With LDA, we obtain for Mg₇V [I4/mmm] a density of states N(E) averaged over approximately E_F ± 0.4 eV of 0.514 states/eV per atom and a maximum local spin moment of 3.301 μ_B.
With PBEsol, we obtain for ordered Hg₀.₅Cd₀.₅S₀.₅Se₀.₅ [Pmm2] (remark: doubtful) a G_H of 14.67 GPa, a Hill-averaged Young's modulus of 40.47 GPa, a ν (Hill average) of 0.379, a longitudinal sound velocity v_l (polycrystalline) of 3.384 km s⁻¹, a transverse sound velocity v_t of the polycrystalline aggregate of 1.492 km s⁻¹ and a Debye temperature from elastic constants of 167.7 K.
With PBE+D3(BJ), we obtain for SrPbAsBr [Pmm2] (remark: doubtful) a mean electronic dielectric constant ε_∞ of 6.045 and a static refractive index n(0) averaged over directions of 2.459.
With PBE, we obtain for ordered Ga₀.₈₇₅Al₀.₁₂₅P₀.₃₇₅As₀.₆₂₅ [Cm] a heat of formation of -0.4 eV atom⁻¹.
With PBE, we obtain for O₈RuV₃ [Cmmm] (-1% uniaxial deformation along [001]) (remark: doubtful) a maximum distance from O to its first-shell neighbors of 2.004 angstrom and a mean ε_trans of 0.286 %.
With r2SCAN, we obtain for O₆Pb₂SnTi [P4/mmm] (constrained to the Ba₂TiSnO₆ lattice) a calculated bandgap of 2.6 eV.
With SevenNet-0 (machine-learned potential), we obtain for ordered AlP₀.₂₅As₀.₇₅ [Cm] a frequency of the lowest Γ-point optical mode (negative values denote imaginary frequencies) of 90.53 cm⁻¹.
With PBE, we obtain for Al₂CuIrSc₄ [R-3m] a density of states N(E) averaged over approximately E_F ± 0.2 eV of 0.601 states/eV per atom.
Calculations on BC2N [Pmm2] (-2.25% biaxial strain in the (100) plane, other dimensions held) with PBE yield a ΔE vs. the undeformed cell of 20.47 meV per atom and an average in-plane stress (tensile positive) of -25.19 GPa.
Calculations on CdCuO₄Zn₂ [Pm] with MACE-MPA-0 (machine-learned potential) yield an atomic volume of 13 Å^3/atom.
In experiments on unstrained CuN2Ta (R-3m), a = 3.136, c = 17.438 Å (293 K, diffraction). With r2SCAN, we obtain for delafossite-type CuN₂Ta ((10-10)-plane biaxial strain: -1.6%) a lattice parameter along the a axis of 3.153 angstrom, a c-axis lattice parameter of 17.16 angstrom, a crystallographic density D_x of 9.312 g/cc, an average nearest-neighbor distance of 1.885 angstrom, a minimum first-shell coordination distance d_min of Ta of 2.080 angstrom and a maximum distance from Ta to its first-shell neighbors of 2.098 angstrom.
With PBEsol, we obtain for Ga7AlP8 [P3m1] (-3% biaxial strain in the (0001) plane) an atomic volume of 19 Å^3/atom.